In experiments on Pb2CsCl5 (I4/mcm), the volume is 30.19 Å³/atom (223 K, diffraction). According to SevenNet-0+D3(BJ) (machine-learned potential), tetragonal Pb₂CsCl₅ has a volume of 30.5 Å3/atom.
At the DFT (PBE) level, WHfO₅ (I4mm) (remark: doubtful) shows a harmonic average of the effective mass of holes over crystal directions of 1.546 m_e.
At the MACE-MPA-0 (machine-learned potential) level, ordered Si₀.₇₅Sn₀.₂₅ (P4̄m2) ((001) in-plane biaxial strain of -1.6%) shows a volume of 23.6 Å3/atom.
According to DFT (PBE), Ga₃V₃Ti₂ (P6₃/mcm) has a net magnetization of 0.11 μB per atom.
According to PET-MAD-S 1.6 (machine-learned potential), MoHfC₂ (P4/mmm) has a volume of 11.2 Å3/atom.
According to mBJ, InScO₃ (R32) has a CBM effective mass of 0.48 m_e.
At the DFT (LDA) level, PtSnTe₄ (P2/m) (remark: doubtful: it includes the strain energy of another functional's geometry) shows a formation energy from the elements of -0.26 eV/atom.
At the MACE-MPA-0 (machine-learned potential) level, Al₄PbMgO₈ (F4̄3m) shows a lowest zone-center optical phonon frequency (negative if imaginary) of 138.5 cm-1.